DFT results

r²SCAN run on Zr2Ti2GeSi (P4mm), +1% biaxial strain in the (001) plane (remark: without LO-TO splitting) finished: highest Γ-point phonon frequency = 341 cm^-1
PET-OMat-S (machine-learned potential) run on Si4Ti3W (Pmm2) finished: bulk elastic modulus = 155 GPa
AFQMC run on F4MgTl2 (I4/mmm) finished: crystal binding energy relative to isolated atoms = 4.066 eV/atom
HSE06 run on AlPdRhZn (Imm2) finished: N(E) within ~0.4 eV of E_F = 0.300 states/eV per atom
TM run on HfZr2 (P6/mmm), -0.5% isotropic strain within the (0001) plane finished: volume = 22 Å³/atom
PBEsol run on Be2LiNaSb2 (P-3m1) finished: theoretical smallest direct gap = 1.522 eV
MS0 run on MgBi2HfO6 (R3), +4.5% shear strain between [11-20] and [0001] finished: elastic strain energy = 3.698 meV per atom, shear component of the stress tensor = 1.854 GPa
HISS run on Ga4Se3Te3 (P1), 6 GPa finished: volume = 25 Å³/atom
evGW@r²SCAN run on PSi (R-3m), 3 GPa finished: theoretical smallest direct gap = 2.683 eV [expt.: PSi (Cmc21) at ambient pressure: band gap = 1.71 eV]
vdW-DF2 run on AlAs3In3Sb (R3m) finished: ΔE_f = -0.2 eV/atom
vdW-DF-cx run on Nb2Ni3Pt6Sc (C2/m) (remark: doubtful: it includes the strain energy of another functional's geometry) finished: ΔE_f = -0.6 eV/atom
HSE06 run on C2Ta2Ti (Immm), at the lattice parameters of HfTa2C2 finished: lowest zone-center optical phonon frequency (negative if imaginary) = 134.2 cm^-1
MACE-MPA-0 (machine-learned potential) run on Sr2Zn2GeSn (P-6m2) finished: lowest zone-center optical phonon frequency (negative if imaginary) = 44.04 cm^-1
HSE06 run on CuSb3Zr2 (P-4m2) finished: lowest zone-center optical phonon frequency (negative if imaginary) = 72.37 cm^-1
PBEsol run on Na2AcBiSe4 (P2/m) finished: bulk elastic modulus = 35 GPa
r²SCAN+D3(BJ) run on CdCuO4V (Cm) (remark: doubtful: it includes the strain energy of another functional's geometry) finished: ΔE_f = -1.6 eV/atom
r²SCAN+rVV10 run on TiIrCoAl (F-43m), at 12 GPa finished: magnetic moment per atom = 0.2 μ_B/atom
PBEsol run on Li3NbSe3Te (R3m) finished: bulk elastic modulus = 9 GPa
PET-MAD-S 1.6 (machine-learned potential) run on ZnTlAlSe3Te (P1), -1% biaxial strain in the (001) plane finished: elastic strain energy = 1.102 meV per atom, mean in-plane normal stress in the tension-positive convention = -0.632 GPa
PBEsol run on Mo4TaV3 (Pmmm) finished: volume = 15 Å³/atom
PBEsol run on Ba2Mg3Si (R-3m) finished: ΔE_f = -0.2 eV/atom
PET-MAD-S 1.6 (machine-learned potential) run on Fr2I6KY (Fm-3m) finished: volume = 52 Å³/atom
HSE06 run on Cs2ZrBrCl5 (Cm) finished: theoretical band gap = 4.6 eV
mBEEF run on LaAuO (P4/nmm) finished: hole conductivity effective mass (directional harmonic mean) = 0.689 mₑ